Computed values

With optB88-vdW, we obtain for RuSi2 [Fm-3m] a theoretical VBM–CBM gap of 0.00 eV.
Calculations on GaAlP2 [Pmn21] (+1.5% biaxial strain in the (001) plane) with GFN1-xTB (tight binding) yield an energy relative to the unstrained structure of 3.062 meV atom⁻¹ and an average in-plane normal stress (+ tensile, − compressive) of 1.485 GPa.
With PW91, we obtain for orthorhombic TiSiO4 [Cmmm] an average volume per atom of 9.4 Å3/atom.
With DFT-PBE, we obtain for tetragonal WTaGeSi3 [P4mm] (+4.5% [100]/[001] shear strain) a density of states at the Fermi level of 0.223 states/eV per atom.
With DFT-HSE06, we obtain for tetragonal ordered Zr0.75Hf0.25O2 [I-42m] (remark: doubtful: it includes the strain energy of another functional's geometry) a configurational energy (P-4m2 ordering taken as zero) of -0.315 meV atom⁻¹.
Calculations on orthorhombic BaCoSO [Cmcm] (+1% (100) biaxial strain) with DFT-PBE yield a lattice parameter a of 3.948 Å, a unit-cell parameter b of 12.82 Å, a lattice parameter c of 6.196 Å, a calculated density of 5.175 g/cm^3, a mean nearest-neighbor separation of 2.273 Å and a min. Ba–1NN distance of 2.932 Å. In the lab, BaCoSO (Cmcm) shows a = 3.988, b = 12.755, c = 6.107 Å (X-ray powder diffraction, on the paper's own axes).
With rev-vdW-DF2, we obtain for orthorhombic ordered W0.25Mo0.75Te2 [Imm2] an average volume per atom of 25.4 Å3/atom.
Calculations on trigonal TaSnPtS6 (tantalum tin platinum sulfide) [P3m1] with rev-vdW-DF2 yield a DOS within ~0.2 eV of EF of 0.237 states/eV per atom, a shear modulus (VRH average) of 29.60 GPa, a modulus of elasticity (Hill average) of 73.29 GPa, an elastic constant C11 of 159.2 GPa, an elastic constant C12 of 44.51 GPa and an elastic constant C13 of 19.83 GPa.